DFT results

According to r²SCAN+rVV10, the (11-1) surface of Pb8Sn7RuTe16 [Cm] has an E_surf of 0.4 J m-2.
According to HSEsol, Al31Ge16SbTe16 [P2, #3] has a theoretical bandgap of 0.8 eV.
According to r²SCAN+rVV10, Sb2AsSe [R-3m, #166] has a total magnetic moment per atom of 0.0 μB/atom.
Experiment gives CoNb3S6 (P6322) an ordered moment of 1.64 μB (for Co, 10 K, powder neutron diffraction). According to r²SCAN, CoNb3S6 [P6322] has a largest atom-resolved magnetic moment of 2.09 μ_B, a Js of 0.00 T, an absolute value of the spin polarization at EF of 0.00 % and an energy advantage of parallel spin alignment over the best alternative arrangement of -10 meV per magnetic atom.
According to the study of a defect in DD-RSH-CAM (with r²SCAN+rVV10's lattice and size correction), interstitial H in BaCu2O2 [I41/amd] has a defect acceptor level above the VBM (DD-RSH-CAM) of 2.88 eV, a distance of the deepest charge transition level from the closer band edge, calculated with DD-RSH-CAM of 1.41 eV, a depth of the hydrogen interstitial donor level below the conduction band edge, from DD-RSH-CAM of 1.41 eV and an E_f(H_i⁺) at the VBM (DD-RSH-CAM, relative to H2 gas) of -0.44 eV.
At the r²SCAN level, CuHg2AlTe4 [I-4, #82] shows a calculated density of 6.68 g/cc, an energy relative to competing phases of -2 meV per atom and a crystal binding energy relative to isolated atoms of 2.50 eV atom⁻¹.
At the HSE level, GaAlTe2Se [Cc, #9] shows a theoretical bandgap of 1.6 eV.
At the r²SCAN+rVV10 level, a neutral Bi-site vacancy (V_Bi) in α-NaFeO2-type potassium bismuth sulfide (Bi-rich chemical potentials) shows a formation energy E_f of 4.0 eV.
According to r²SCAN, Hf2Ti3Ga4 [P2_1/c, #14] has a shear modulus μ of 80 GPa and a Young's modulus E of 198 GPa.
At the r²SCAN level, the AuCu3-type TmIn3(111) surface shows a r2SCAN energy change on adsorption of H2O without dissociation of -0.85 eV.
According to r²SCAN, Sc6Cu2Ga [Immm] has an average formation energy E_f for a vacancy set of 1.03 eV.
At the r²SCANh level, HfZr2N4 [Pnma, #62] shows a theoretical bandgap of 1.2 eV.
At the r²SCAN, harmonic level, Sr8CeZr7O24 [P-1, #2] shows a softest optical mode frequency at the Γ point (r2SCAN, negative for an unstable mode) of 82 cm⁻¹, a highest Γ-point phonon frequency without LO-TO splitting (r2SCAN) of 770 cm⁻¹, a r2SCAN frequency of the softest cell-doubling mode (imaginary shown as negative) of 65 cm⁻¹, a wavenumber of the largest imaginary mode at the r²SCAN level (written as negative, 0 if absent) of 0 cm⁻¹, a r²SCAN maximum phonon frequency ω_max of 770 cm⁻¹ and a mean phonon wavenumber at the r²SCAN level of 293 cm⁻¹.
At the r²SCAN level, the ScNbRu2(211) surface [Fm-3m, #225] shows a WF of 3.5 eV.
At the r²SCAN+U level, K3Ni2O4 [Cmcm, #63] (remark: the magnetic order is undecided) shows a largest atom-resolved magnetic moment of 0.76 μ_B, a Js of 0.08 T and an energy advantage of parallel spin alignment over the best alternative arrangement of 0.0 meV per magnetic atom.
At the r²SCAN level, Ti4Sb2O11 [C2/c] shows a K0 of 118 GPa.